Task: estimate the PBE result for cubic Sr$_{2}$HfPbO$_{6}$ [Fm$\bar{3}$m] (remark: doubtful).
Answer: hole effective mass (harmonic mean over directions) 1.284 m_e

Q: What does PBEsol give for monoclinic Zn$_{6}$SeTe$_{5}$ [Cm]?
A: The hole effective mass (harmonic mean over directions) is 0.187 m_e, the Hill shear modulus is 24.71 GPa, the modulus of elasticity (Hill average) is 64.09 GPa, the VRH Poisson's ratio is 0.297 and the longitudinal sound velocity v$_{l}$ (polycrystalline) is 3.876 km/s.

Q: What does LAK give for LaYH6O6 [P-6]?
A: The hole effective mass (harmonic mean over directions) is 1.113 m_e.

Q: What does r²SCAN+D3(BJ) give for monoclinic ScSbSeTe$_{2}$ [P2$_{1}$/m]?
A: The hole effective mass (harmonic mean over directions) is 0.489 m_e.

Q: What does PBEsol give for orthorhombic lanthanum aluminum oxide [Imma] (remark: doubtful)?
A: The hole effective mass (harmonic mean over directions) is 1.528 m_e.

Q: What does PBEsol give for monoclinic SnSi$_{5}$ [P2$_{1}$/m] ((001) in-plane biaxial strain of +1%) (remark: doubtful: the gap is so narrow that the bands may be inverted)?
A: The hole effective mass (harmonic mean over directions) is 0.234 m_e.

Q: What does PBE give for tetragonal KScTi$_{2}$O$_{6}$ [I$\bar{4}$2m]?
A: The hole effective mass (harmonic mean over directions) is 1.078 m_e.

Task: estimate the PBEsol result for La2ScAlO6 [P4/mbm] (remark: doubtful).
Answer: hole effective mass (harmonic mean over directions) 0.956 m_e

Task: estimate the rSCAN result for monoclinic Li$_{2}$NiHfS$_{4}$ [P2/m] (remark: doubtful: the gap is so narrow that the bands may be inverted).
Answer: hole effective mass (harmonic mean over directions) 1.417 m_e

Q: What does PBEsol give for monoclinic YSc$_{2}$GaN$_{4}$ [Cm] (pressurized to 16 GPa)?
A: The hole effective mass (harmonic mean over directions) is 0.510 m_e.

Q: What does PBE give for rhombohedral CaSc$_{2}$SnO$_{6}$ [R$\bar{3}$]?
A: The hole effective mass (harmonic mean over directions) is 2.646 m_e, the Hill shear modulus is 67.22 GPa, the modulus of elasticity (Hill average) is 170.7 GPa, the elastic stiffness c11 is 244.9 GPa and the elastic stiffness c12 is 92.39 GPa.

Task: estimate the PBE result for InGa3O6 [R3] (+3% biaxial strain in the (0001) plane).
Answer: hole effective mass (harmonic mean over directions) 1.833 m_e

Q: What does PBE give for monoclinic MgZnB$_{4}$C$_{4}$ [P2/m]?
A: The hole effective mass (harmonic mean over directions) is 0.867 m_e.

Task: estimate the TPSS result for orthorhombic Zn$_{5}$SeTe$_{4}$ [Imm2].
Answer: hole effective mass (harmonic mean over directions) 0.223 m_e

Task: estimate the PBEsol result for cubic perovskite caesium calcium fluoride (remark: doubtful).
Answer: hole effective mass (harmonic mean over directions) 3.147 m_e

Q: What does r²SCAN+D3(BJ) give for trigonal Al$_{4}$Se$_{3}$S [P3m1]?
A: The hole effective mass (harmonic mean over directions) is 0.548 m_e.

Task: estimate the r2SCAN result for monoclinic K$_{2}$P$_{4}$S$_{7}$ [C2/c] (remark: doubtful).
Answer: hole effective mass (harmonic mean over directions) 2.509 m_e

Q: What does PBE give for rhombohedral Ti$_{5}$SiN$_{8}$ [R$\bar{3}$m]?
A: The hole effective mass (harmonic mean over directions) is 0.529 m_e.

Q: What does PBE give for monoclinic KNaH$_{2}$Te$_{2}$ [Pm] (uniaxial [010] strain of +3.6%)?
A: The hole effective mass (harmonic mean over directions) is 0.637 m_e, the energy relative to the unstrained structure is -0.055 meV/atom and the applied uniaxial stress (σ > 0 for tension) is 0.057 GPa.

Task: estimate the mBJ result for orthorhombic Sc$_{3}$Al$_{2}$GaN$_{6}$ [Pmm2].
Answer: hole effective mass (harmonic mean over directions) 0.508 m_e

Task: estimate the PBEsol result for monoclinic BaHg$_{2}$Si$_{2}$S$_{7}$ [Pc].
Answer: hole effective mass (harmonic mean over directions) 1.790 m_e

Task: estimate the r²SCAN+rVV10 result for tetragonal Ca$_{2}$ScVO$_{6}$ [I4/m] ((001) in-plane biaxial strain of -1%) (remark: doubtful).
Answer: hole effective mass (harmonic mean over directions) 0.730 m_e

Task: estimate the PBEsol result for LiLaMo2O8 [I-4] (remark: doubtful).
Answer: hole effective mass (harmonic mean over directions) 2.140 m_e

Task: estimate the PBE result for tetragonal Ba$_{2}$ScTaO$_{6}$ [P4/mmm] ((001) in-plane biaxial strain of -1.2%) (remark: doubtful).
Answer: hole effective mass (harmonic mean over directions) 1.662 m_e

Q: What does GFN1-xTB (tight binding) give for monoclinic Mo$_{4}$S$_{3}$Se$_{5}$ [Pm] (uniaxial [100] strain of +1%) (remark: doubtful: it relaxed to a cell whose proportions differ from the given one's by over 8%)?
A: The hole effective mass (harmonic mean over directions) is 1.176 m_e, the energy relative to the unstrained structure is 0.739 meV/atom and the applied uniaxial stress (σ > 0 for tension) is 1.210 GPa.

Q: What does r2SCAN give for rhombohedral CdZn$_{2}$In$_{2}$O$_{6}$ [R3m]?
A: The hole effective mass (harmonic mean over directions) is 1.334 m_e.

Q: What does PBEsol give for AgCu2Al3O6 [C2/m] (-1% biaxial strain in the (001) plane)?
A: The hole effective mass (harmonic mean over directions) is 1.387 m_e, the energy relative to the unstrained structure is 1.544 meV/atom and the mean in-plane stress (negative in compression) is -2.214 GPa.

Task: estimate the r2SCAN result for B2PN [P-4m2].
Answer: hole effective mass (harmonic mean over directions) 0.274 m_e

Q: What does GLLB-SC give for Sr2SnS4 [Ama2] (-1% uniaxial strain along [100]) (remark: doubtful)?
A: The hole effective mass (harmonic mean over directions) is 1.025 m_e.

Task: estimate the r²SCAN+rVV10 result for monoclinic nickel thiophosphate [C2/m] ((001) in-plane biaxial strain of +0.5%).
Answer: hole effective mass (harmonic mean over directions) 1.017 m_e, maximum atom-resolved spin moment 1.362 μB, energy relative to the unstrained structure 0.486 meV/atom and mean in-plane stress (negative in compression) 0.954 GPa
In the lab, unstrained NiPS3 (C2/m) shows an ordered moment of 1.05 μB (for Ni, by neutron diffraction).

Task: estimate the LDA result for CdI2-type magnesium diiodide ((0001) in-plane biaxial strain of +2.4%).
Answer: hole effective mass (harmonic mean over directions) 0.573 m_e

Task: estimate the LDA result for cubic CdZn$_{3}$Te$_{4}$ [P$\bar{4}$3m].
Answer: hole effective mass (harmonic mean over directions) 0.160 m_e